Formula & Space group & Functional & Result & observed \\
\hline
tetragonal BiU$_2$N$_2$ & I4/mmm & r²SCAN+rVV10 & maximum local moment m$_{max}$ 1.38 μ_B; μ_0M_s 0.37 T; Fermi-level spin polarization magnitude 80 %; magnetic energy difference ΔE = E$_{other}$ − E$_{FM}$ (lowest-energy other order) 16 meV per magnetic atom & - \\
monoclinic K$_6$Co$_4$O$_{11}$ & C2/m & r²SCAN+U & magnetization M 0.0 μB/atom & - \\
rhombohedral RbPt$_2$Se$_3$ & R$\bar{3}$m & r²SCAN+rVV10 & volume 26 Å3/atom & - \\
orthorhombic CaSiP & Cmcm & DFT-r2SCAN & crystal density 2.40 g cm⁻³; decomposition energy (negative if stable) 180 meV atom⁻¹; energy of cohesion 4.12 eV per atom; DOS(E$_F$) 0.20 per eV per atom & - \\
rhombohedral K$_3$Cr$_4$F$_{12}$ & R$\bar{3}$ & r²SCAN+U & crystal density 3.36 g cm⁻³; decomposition energy (negative if stable) 26 meV atom⁻¹ & - \\
RbCrCl3 & Cc & r²SCAN+U & theoretical E$_{gap}$ 1.1 eV & - \\
Na3Mn5O10 & C2/m & r²SCAN+U & volume 12 Å3/atom & - \\
rhombohedral Ba$_2$SbCl & R$\bar{3}$m & r²SCAN+rVV10 & E$_{form}$ -1.9 eV per atom & - \\
tetragonal SrTa$_2$O$_6$ & P4/mmm & DFT-PBE & crystal density 7.19 g cm⁻³; decomposition energy (negative if stable) 23 meV atom⁻¹; energy of cohesion 7.07 eV per atom & - \\
strontianite (SrCO$_3$) & - & DD-r²SCANH with spin-orbit coupling & E$_g$^dir − E$_g$ (DD-r2SCANH) 0.02 eV & - \\
Rb3NiO2 & P42/mnm & DFT-r2SCAN & magnetization M 0.2 μB/atom & - \\
cubic MnFe$_4$Si$_3$ & Im$\bar{3}$m & DFT-r2SCAN & maximum local moment m$_{max}$ 2.76 μ_B; μ_0M_s 0.42 T; Fermi-level spin polarization magnitude 100 %; magnetic energy difference ΔE = E$_{other}$ − E$_{FM}$ (lowest-energy other order) 62 meV per magnetic atom & MnFe4Si3 (alloy, P63/mcm): saturation moment per atom = 0.9523 μB (20 K, vibrating-sample magnetometry) \\
orthorhombic Cs$_3$CoFeO$_5$ & Cmc2$_1$ & r²SCAN+U & E$_{form}$ -1.5 eV per atom & - \\
Cs2LuAuBr6 & Fm-3m & DFT-HSE06 & theoretical E$_{gap}$ 2.7 eV & - \\
orthorhombic Ba$_2$ZnSb$_2$ & Ibam & DFT-PBE & theoretical E$_{gap}$ 0.3 eV & - \\
BiHfO3F & Pc & DFT-HSE06 & theoretical smallest direct gap 4.39 eV; crystal density 8.90 g cm⁻³; decomposition energy (negative if stable) 65 meV atom⁻¹ & - \\
LaV2Ru2Ge & Cmcm & r²SCAN+rVV10 & magnetization M 0.0 μB/atom & - \\
tetragonal Y$_2$Mg$_2$Ru & I4/mmm & DFT-PBE & B$_0$ 52 GPa & - \\
Na2Ir3CdGe4 & C222 & DFT-r2SCAN & magnetization M 0.0 μB/atom & - \\
tetragonal LiMn$_5$Sn$_2$ & P4/mmm & DFT-r2SCAN & maximum local moment m$_{max}$ 4.05 μ_B; Fermi-level spin polarization magnitude 0.0 % & - \\
zinc-blende MgSe & F$\bar{4}$3m & HSE06+D3 & magnetization M 0.0 μB/atom & - \\
Sr3CoO5 & I4/mcm & r²SCAN+U & volume 15 Å3/atom & - \\
trigonal W$_4$O$_{11}$Cl$_2$ & P3m1 & DFT-r2SCAN & theoretical E$_{gap}$ 2.7 eV & - \\
L10-ordered FeAu & - & DFT-r2SCAN & crystal density 13.93 g cm⁻³; decomposition energy (negative if stable) 111 meV atom⁻¹; energy of cohesion 3.93 eV per atom; DOS(E$_F$) 0.53 per eV per atom & - \\